## Co5Ni2Ge4 (space group P3m1)
MACE-MPA-0 (machine-learned potential) results
heat of formation: -0.15 eV atom⁻¹

## Ca2Ir2Al (space group Immm)
OFR2 results
remark: doubtful: it includes the strain energy of another functional's geometry
heat of formation: -0.63 eV atom⁻¹

## Si2SnGe (space group C2/m)
BLYP results
remark: doubtful: a label or description may not fit the structure that was computed
heat of formation: 0.71 eV atom⁻¹

## SrSn2Se3 (space group Immm)
r²SCAN results
heat of formation: -1.04 eV atom⁻¹

## Hf4TiSSe9 (space group P3m1)
HSE06+D3(BJ) results
heat of formation: -1.49 eV atom⁻¹

## Pb2Hg2Se3Te (space group P3m1)
GGA-PBEsol results
heat of formation: -0.31 eV atom⁻¹

## BeSrCaFeO6 (space group F-43m)
r²SCAN results
heat of formation: -1.49 eV atom⁻¹

## SbSeCl (space group P6_3mc)
MS1 results
remark: doubtful: it includes the strain energy of another functional's geometry
heat of formation: -0.48 eV atom⁻¹

## Sc4Co2NiZn (space group R-3m)
LDA results
remark: doubtful: it includes the strain energy of another functional's geometry
heat of formation: -0.40 eV atom⁻¹

## Ru3Ag2Co2 (space group C2/m)
GGA-PBEsol results
heat of formation: 0.39 eV atom⁻¹

## Nb2SN (space group P6_3/mmc)
GGA-PBEsol results
heat of formation: -1.08 eV atom⁻¹

## Cu2TlSe2 (space group I4/mmm)
AM05 results
remark: doubtful: it includes the strain energy of another functional's geometry
heat of formation: -0.18 eV atom⁻¹
measured: formation enthalpy = -118.6 kJ/mol (298 K, EMF of cells with a Cu+ solid electrolyte)

## Mg6Co2Ag (space group P-3m1)
MS2 results
remark: doubtful: it includes the strain energy of another functional's geometry
heat of formation: 0.03 eV atom⁻¹

## CFN (space group P4/nmm)
r²SCAN+rVV10 results
heat of formation: -0.10 eV atom⁻¹

## PbCd4Se5 (space group I-4)
PET-OMAD-S (machine-learned potential) results
heat of formation: -0.50 eV atom⁻¹

## La4SiSbSe2 (space group Imma)
GGA-PBEsol results
heat of formation: -1.50 eV atom⁻¹

## Ta2WMoSe8 (space group P-6m2)
r²SCAN+D3(BJ) results
heat of formation: -0.79 eV atom⁻¹

## MgHg3Se2Te2 (space group Cmmm)
MACE-MPA-0 (machine-learned potential) results
heat of formation: -0.25 eV atom⁻¹

## BaCoO2H (space group P4/mmm)
AM05 results
heat of formation: -1.42 eV atom⁻¹

## Ti3V2C3N2 (space group I4/mmm)
GGA-PBEsol results
heat of formation: -1.16 eV atom⁻¹

## MgLa3S (space group Pmmm)
optB86b-vdW results
heat of formation: -0.79 eV atom⁻¹

## MgCdSe2 (space group I-42d)
r²SCAN results
heat of formation: -1.11 eV atom⁻¹

## USb2 (space group P4/nmm)
HSE results
remark: not the ground state; doubtful: it includes the strain energy of another functional's geometry
heat of formation: -0.72 eV atom⁻¹
measured: formation enthalpy = -175.7 kJ/mol (298.15 K, National Bureau of Standards evaluation of thermochemical data)

## ZrTaCrC (space group P-6m2)
PET-OMat-S (machine-learned potential) results
heat of formation: -0.07 eV atom⁻¹